Calculated properties

Bi1 Ca2 O6 Sb1 (R-3); DFT-PBEsol (remark: doubtful); hole effective mass mh* harmonically averaged over directions 1.985 m₀
Co1 Ir1 Si2 V2 (P-4m2), same cell size and shape as Nb2CoIrSi2; PBE0; calculated minimum direct band gap 2.151 eV
Ba5 Mg1 (P-62m); hybrid DFT (HSE06); bulk elastic modulus 8 GPa
D023 MnPd3 (I4/mmm); DFT-PBEsol; volume 14.4 Å³/atom [experiment: volume = 14.83 Å³/atom (diffraction)]
C3 Ge4 Pb1 Si6 (R3m); DFT-PBEsol; volume 17.4 Å³/atom
V2PdAuS4 (P-3m1); hybrid DFT (HSE06); calculated band gap 0.00 eV
niobium digermanide (NbGe2) (I4/mmm), -1.5% isotropic strain within the (001) plane; DFT (r2SCAN); relative change in the (001) interplanar spacing 0.681 %
Au1 Cs1 Hg1 Se2 (Cmme); DFT-PBEsol (remark: without LO-TO splitting); highest-frequency Γ mode without LO–TO splitting 235 cm⁻¹
Cs4 In4 Po3 Te1 (Cm); DFT (r2SCAN); calculated band gap 0.00 eV
Co4 Cu1 Fe1 Pt6 (Pmm2); DFT-PBEsol; density of states within about 0.4 eV of the Fermi energy 1.057 states/eV per atom; spin polarization ratio near the Fermi energy -49.62 %; maximum spin magnetic moment on a single atom 2.941 Bohr magnetons
Cs1 Cu1 F6 (R-3); r2SCAN+rVV10+SOC; ΔHf -1.69 eV/atom
Fe1 Ni2 O6 Rh1 (R3), ordered, space group R3, 100% unlike pairs; DFT-PBEsol; density of states within about 0.4 eV of the Fermi energy 0.626 states/eV per atom; spin polarization ratio near the Fermi energy -32.56 %; maximum spin magnetic moment on a single atom 1.410 Bohr magnetons
In4 Ni1 (Im-3m); HSEsol; volume 22.0 Å³/atom
Cr1 Ir3 (Pm-3m); DFT-PBEsol; volume 13.5 Å³/atom
Ag1 Au4 Sc5 (P4/mmm); DFT-PBEsol (remark: doubtful); density of states within about 0.2 eV of the Fermi energy 0.827 states/eV per atom
Ge3Si2C (P3m1); DFT-PBEsol; ΔHf 0.40 eV/atom